Calculations on Al6 Ta1 Ti1 (P4/mmm) with DFT-PBE yield a cell parameter a of 3.849 Å, a cell length c of 8.623 Å, a ρ of 5.078 g/cm³, an average nearest-neighbor distance of 2.722 Å, a shortest center-to-vertex distance in the Al coordination polyhedron of 2.722 Å and a largest Al–ligand distance in the first coordination shell of 2.898 Å.
With DFT-PBEsol, we obtain for ordered Al<sub>0.5</sub>Ga<sub>0.5</sub>BN<sub>2</sub> (Amm2) a cell parameter a of 2.805 Å, a lattice constant b of 5.604 Å, a cell length c of 8.353 Å, a ρ of 4.409 g/cm³, an average nearest-neighbor distance of 1.692 Å and a shortest center-to-vertex distance in the Al coordination polyhedron of 1.851 Å.
With DFT-PBE, we obtain for MgZnO2 (P-4m2) (+1% biaxial strain in the (001) plane) a cell parameter a of 3.316 Å, a cell length c of 4.479 Å, a ρ of 4.103 g/cm³, an average nearest-neighbor distance of 1.996 Å, a shortest center-to-vertex distance in the O coordination polyhedron of 1.991 Å and a largest O–ligand distance in the first coordination shell of 2.010 Å.
Calculations on TaNbN2 (Amm2) (+0.5% uniaxial strain along [100]) with DFT (r2SCAN) yield a cell parameter a of 5.640 Å, a lattice constant b of 2.958 Å, a cell length c of 15.37 Å, a ρ of 11.73 g/cm³, an average nearest-neighbor distance of 2.203 Å and a shortest center-to-vertex distance in the N coordination polyhedron of 2.192 Å.
Calculations on Hf2 O9 Pb3 Ti1 (P4/mmm) (at 12 GPa) with DFT-PBE yield a cell parameter a of 4.023 Å, a cell length c of 11.97 Å, a ρ of 10.03 g/cm³, an average nearest-neighbor distance of 2.143 Å, a shortest center-to-vertex distance in the O coordination polyhedron of 1.889 Å and a largest O–ligand distance in the first coordination shell of 2.059 Å.
With DFT-PBEsol, we obtain for a sheet of InGaSe2 a cell parameter a of 3.862 Å, an average nearest-neighbor distance of 2.554 Å, a vertical height h between the lowest and highest atoms of 5.095 Å, a shortest center-to-vertex distance in the Se coordination polyhedron of 2.504 Å and a largest Se–ligand distance in the first coordination shell of 2.608 Å.
Experimentally, Pt2 Si3 (P63/mmc) has a = 3.841, c = 11.924 Å (film, X-ray diffraction). With DFT-PBE, we obtain for Pt2 Si3 (P6<sub>3</sub>/mmc) (+2% uniaxial strain along [1-100]) a cell parameter a of 3.984 Å, a cell length c of 12.07 Å, a ρ of 9.664 g/cm³, an average nearest-neighbor distance of 2.478 Å, a shortest center-to-vertex distance in the Pt coordination polyhedron of 2.434 Å and a largest Pt–ligand distance in the first coordination shell of 2.732 Å.
Experimentally, unstrained ZrO2 (phase not stated) has a density of 5.76 g/cm³. Calculations on anatase-type zirconia (+3% biaxial strain in the (001) plane) with DFT-PBEsol yield a cell parameter a of 4.121 Å, a cell length c of 10.28 Å, a ρ of 4.686 g/cm³, an average nearest-neighbor distance of 2.110 Å, a shortest center-to-vertex distance in the O coordination polyhedron of 2.110 Å and a largest O–ligand distance in the first coordination shell of 2.119 Å.